Hf3Mn2Pd in P4/mmm, no. 123
functional: HSEsol
density of states within about 0.2 eV of the Fermi level: 0.171 states/eV per atom

ordered In0.25Ga0.75Se in P63mc, no. 186, Si on the Ga site (site 3 of 3), 1/18 substitution
functional: HSE06+D3(BJ)
remark: doubtful
calculated widest gap near the Fermi level: 1.172 eV

BeNa2SiSe4 in I-4
functional: GW (G₀W₀@r²SCAN)
calculated band gap: 4.33 eV

Sc2Au3Ag, thin (110)-oriented layer, ca. 12 Å thick, outermost silver exchanged for zinc
functional: HSE06
density of states within about 0.2 eV of the Fermi level: 0.367 states/eV per atom

ordered Mg0.6Zn0.4S0.2Se0.8 in C2, no. 5
functional: PET-MAD-S 1.6 (machine-learned potential)
energy of formation: -1.25 eV per atom

Cs2PtF6 in P-3m1, (10-10) surface, 10.7 Å film
functional: HSEsol
remark: doubtful: it includes the strain energy of another functional's geometry
surface energy: 0.18 J/m²

Y2RhGa3(10-10) surface in P63/mmc, no. 194, 4.7 Å thick layer
functional: PET-OMAD-S (machine-learned potential)
surface energy: 1.13 J/m²

Gd2CuS2Te2O14 in P-1, no. 2, neutral O vacancy (site 1 of 7), relative to the pure elements, supercell of 42 atoms
functional: PBEsol
defect formation energy: 2.51 eV

Ba2CdAsBi in Cmc21, no. 36, Si on the As site, 1/6 substitution
functional: r2SCAN
lattice constant a: 4.782 Å
lattice constant b: 17.77 Å
lattice constant c: 8.587 Å
mean distance from the doped site to its 2 nearest neighbours: 2.683 Å
change in volume per atom: 0.173 %

Ta3W4Cr in P4/mmm, no. 123, Mo on the Cr site, 1/4 substitution
functional: rSCAN
density of states within about 0.4 eV of the Fermi level: 0.547 states/eV per atom

V5MoMn4(101) surface in P4/mmm, no. 123, 5.6 Å thick layer
functional: HSE06
density of states within about 0.2 eV of the Fermi level: 0.601 states/eV per atom

PtAgCu3 in I4mm, no. 107, neutral Cu vacancy (next to 9 Cu and 4 Pt), relative to the pure elements, supercell of 45 atoms
functional: HSE06
remark: doubtful: it includes the strain energy of another functional's geometry
defect formation energy: 1.04 eV

V8N(100) surface in P42/mnm, no. 136, 4.3 Å thick layer
functional: HSE06
calculated band gap: 0.00 eV

YRh2Ga2(100) surface in P4/nmm, no. 129, 8.4 Å thick layer
functional: HISS
calculated band gap: 0.00 eV

V8Pt(101) surface in I4/mmm, no. 139, 8.6 Å thick layer
functional: HSE06
density of states within about 0.2 eV of the Fermi level: 0.722 states/eV per atom

Cu2ZnSiSe4 in Pmn21, Cl substituting for Se (site 3 of 3), 1 in 16
functional: r2SCAN
remark: doubtful: the cells may differ in a second way, such as a distortion that only some of them made, so their differences needn't come from the stated change
mean distance from the doped site to its 4 nearest neighbours: 2.882 Å

RbTlO in C2/m
functional: HSE06
volume: 26.2 Å³ per atom

Sc3GeTe2 in Fddd
functional: r²SCAN+SOC
remark: doubtful: it includes the strain energy of another functional's geometry
energy of formation: -1.28 eV per atom

Cu3Si2 in R-3m, no. 166, neutral Si on the Cu site (next to 6 Cu and 6 Si), 35-atom host supercell
functional: r2SCAN
density of states within about 0.4 eV of the Fermi level: 0.256 states/eV per atom

BaSrSi in Pnma, no. 62
functional: r2SCAN
energy of formation: -0.47 eV per atom

Ba2AuZn3 in Fmmm, no. 69, neutral Ba vacancy (next to 4 Au and 8 Zn), 36-atom host supercell
functional: r2SCAN
mean outward shift of the defect site's first shell of neighbours: -0.028 Å
largest shift of a host atom: 0.077 Å

Ni6Zn2Ge(10-10) surface in P-62m, no. 189, 5.9 Å thick layer
functional: vdW-DF2
work function: 5.11 eV

RuFeRhGa in F-43m, no. 216
functional: r2SCAN
energy of formation: -0.41 eV per atom

MoBiF6 in R-3, no. 148
functional: r2SCAN
largest spin moment on one atom: 1.990 μB

SrZn2Sn2 in P21/m, no. 11
functional: PBEsol+D3(BJ)
remark: doubtful: it includes the strain energy of another functional's geometry
energy of formation: -0.41 eV per atom

ordered Ni2Ge0.75Si0.25 in Imm2, no. 44, neutral Ni vacancy (site 1 of 5), relative to the pure elements, supercell of 36 atoms
functional: r²SCAN+rVV10
defect formation energy: 0.03 eV

Mg2CoZn3 in R-3m, no. 166, neutral Co vacancy, 24-atom host supercell
functional: PBEsol+SOC
density of states within about 0.4 eV of the Fermi level: 0.494 states/eV per atom
net spin moment of the cell: 1.005 μB
largest spin moment on one atom: 0.311 μB
largest orbital moment on one atom, in size: 0.030 μB

hcp Ag(10-11) surface, 8.8 Å thick layer
functional: PBEsol
work function: 4.51 eV
measured: Ag (Fm-3m): work function = 4.52 eV

NiV2Se6 in C2/m, no. 12, S on the Se site (site 2 of 3), 1/18 substitution
functional: r²SCAN+SOC
density of states within about 0.4 eV of the Fermi level: 0.300 states/eV per atom

AgCu2 in Cm, no. 8, neutral Ag vacancy (site 1 of 3), in the copper-rich limit, using a cell of 36 atoms
functional: r2SCAN
defect formation energy: 1.06 eV

C3NH5Br in P-1, no. 2
functional: HSE06+D3
lattice constant a: 4.589 Å
lattice constant b: 6.065 Å
lattice constant c: 8.550 Å
density: 2.075 g/cm³
mean distance to the nearest neighbour: 1.212 Å
mean spacing of the layers: 4.390 Å
measured: a = 4.52, b = 6.13, c = 8.88 Å (single crystal, single-crystal X-ray photographs, on the paper's own axes)

L12 VIr3(311) surface, 3.4 Å thick layer
functional: LDA
remark: doubtful: it includes the strain energy of another functional's geometry
surface energy: 3.99 J/m²